First-principles data

crystal; system; method; atomic volume [Å³/atom]; experiment
A15 Ta3Au; uniaxial strain ∥ [001]: -0.5%; hybrid DFT (HSE06); 17.7; unstrained Ta3Au (Pm-3n): volume = 17.78 Å³/atom (diffraction)